DFT results

## GeSnO3 (space group Pm-3m)
DFT-PBE results
average volume per atom: 13 Å^3/atom

## tetragonal AuZn2 (space group I4/mmm)
DFT-PBE results
electronic density of states near the Fermi level (within about 0.2 eV): 0.259 states/eV per atom
Fermi velocity averaged over the Fermi surface: 12.00 10⁵ m/s

## Ta2CS2, sheet
PET-MAD-S 1.6 (machine-learned potential) results
in-plane ⟨Y_2D⟩: 183.9 N/m

## Co3O4 (space group Fd-3m)
DFT-PBEsol results
remark: not the ground state
average volume per atom: 9 Å^3/atom
lab value: volume 9.43 Å³/atom (296 K, diffraction)

## monoclinic WTiMo2Te8 (space group Pm)
PBE+D3(BJ) results
average volume per atom: 24 Å^3/atom

## SnSe2, sheet
HSE03 results
electron affinity χ: 5.1 eV

## FePd (space group R-3m), -3% biaxial strain in the (0001) plane
LAK results
electronic density of states near the Fermi level (within about 0.2 eV): 0.630 states/eV per atom
Fermi velocity averaged over the Fermi surface: 4.801 10⁵ m/s
degree of spin polarisation around E_F: -65.96 %
largest atomic spin magnetic moment: 3.103 μ_B
lab value: unstrained FePd (CuAu type, P4/mmm): ordered moment 2.9 μB (for Fe, ordered state)

## zinc-blende SiGe, biaxial ε_∥ = +0.5%, (001) plane
GW (G0W0@LDA) results
computed band gap: 0.9 eV
lab value: Si0.5Ge0.5 (alloy, amorphous): optical gap 1.45 eV (film, hydrogenated a-Si,Ge:H, about 50 at.% Ge, glow discharge, Tauc plot)